First-principles data

We ran PET-MAD-S 1.6 (machine-learned potential) on Cs2SrSnTe4 in I-42m and found that its average volume per atom is 43.1 Å³/atom.

Measurements on C (R-3m) find a = 2.46 Å (3R graphite). Measurements on C (hexagonal, P63/mmc) find a density of 2.25 g/cm³ (293 K). When 3R graphite (carbon) is calculated with r2SCAN+rVV10, the lattice parameter along the a axis is 2.457 angstrom, the c-axis length is 10.03 angstrom, the calculated density is 2.282 g/cc, the mean nearest-neighbor separation is 1.419 angstrom, the minimum first-shell distance around C is 1.419 angstrom and the longest C bond length in the first coordination shell is 1.419 angstrom.

As measured, unstrained MgTe (F-43m) has a band gap of 3.5 eV (quoted in the Experimental column of Table 1). When magnesium telluride in No. 166 ((0001) in-plane biaxial strain of +1%) is calculated with HSE06+D3(BJ), the calculated direct band gap is 2.757 eV.

When AlBP2 in No. 115 ((001) in-plane biaxial strain of -0.5%) is calculated with DFT (PBEsol), the lowest optical-branch frequency at the BZ center (negative for an imaginary mode) is 177.2 1/cm, the average lattice thermal conductivity at 300 K is 90.43 W/mK, the κ_L perpendicular to c at 300 K is 96.46 W/mK, the κ_L along the c axis at 300 K is 78.38 W/mK and the isotropic average of the lattice thermal conductivity tensor at 300 K in the absence of isotopic disorder is 91.71 W/mK.

We ran TM on Sc2HfCu2 in No. 164 and found that its calculated VBM–CBM gap is 0.00 eV.

When Ag6Si in No. 12 is calculated with rev-vdW-DF2, the calculated VBM–CBM gap is 0.00 eV.

When Y6Cd2AlIn3 in No. 107 is calculated with r2SCAN+SOC, the heat of formation is -0.53 eV per atom.

When Sc2GeTe4 in No. 166 is calculated with DFT-LDA, the heat of formation is -0.31 eV per atom.

We ran DFT (PBEsol) on TaIr in No. 123 and found that its bulk elastic modulus is 299 GPa.

We ran HISS on Y4Pt3Pd in No. 123 and found that its average volume per atom is 21.2 Å³/atom.

We ran HSE06 hybrid DFT on alpha-cesium antimony chloride in No. 164 (at the lattice parameters of Cs3As2Cl9) and found that its mean nearest-neighbor separation is 2.814 angstrom and its average distance from the Sb site to its 3 nearest neighbors is 2.492 angstrom.

When Mg5S2Se3 in No. 44 is calculated with PET-MAD-S 1.6 (machine-learned potential), the average volume per atom is 24.8 Å³/atom.

We ran r2SCAN meta-GGA on CaPd2Sb in No. 166 (at the lattice parameters of SrPd2Sb) and found that its ρ_ab (phonon-limited, 300 K) is 24.32 uOhm cm, its ρ_c (phonon-limited, 300 K) is 268.1 uOhm cm, its λ is 0.684 and its conduction-electron mean free path at 300 K is 4.617 nm.

When SrBa2PbTeSe3 in No. 6 is calculated with DFT (PBEsol), the heat of formation is -1.59 eV per atom.

We ran r2SCAN meta-GGA on TaRu3 in No. 194 and found that its heat of formation is -0.19 eV per atom.

We ran r2SCAN+D3(BJ) on Bi2Sb2S3 in No. 166 and found that its bulk elastic modulus is 35 GPa.

When RbK2Cu3P2 in R-3m is calculated with MACE-MPA-0 (machine-learned potential), the heat of formation is -0.32 eV per atom.

When Cu2InAlS4 in I-42m is calculated with PET-OMAD-S (machine-learned potential), the lowest optical-branch frequency at the BZ center (negative for an imaginary mode) is 68.85 1/cm.

When 1T-TaSe2 in P-3m1 (+1.6% uniaxial strain along [11-20], other dimensions held) is calculated with rVV10, the lowest optical-branch frequency at the BZ center (negative for an imaginary mode) is 133.9 1/cm.

We ran HSE06 hybrid DFT on Li2MgSnSe2Te2 in No. 5 and found that its heat of formation is -0.92 eV per atom.

When NbTaAl2 in Cmmm is calculated with rev-vdW-DF2, the calculated VBM–CBM gap is 0.00 eV.

Measurements on unstrained Ir (Fm-3m) find a volume of 14.15 Å³/atom (diffraction). We ran r2SCAN+D3(BJ) on fcc iridium (ε_[111] = -1.5%, uniaxial) and found that its average volume per atom is 14.0 Å³/atom.

When InGa2B2As5 in No. 160 is calculated with r2SCAN meta-GGA, the heat of formation is -0.03 eV per atom.

We ran r2SCAN meta-GGA on WRu3Al2 in P4/mmm (+2% biaxial strain in the (100) plane, other dimensions held) and found that its mean nearest-neighbor separation is 2.627 angstrom, its minimum first-shell distance around Al is 2.591 angstrom and its longest Al bond length in the first coordination shell is 3.209 angstrom.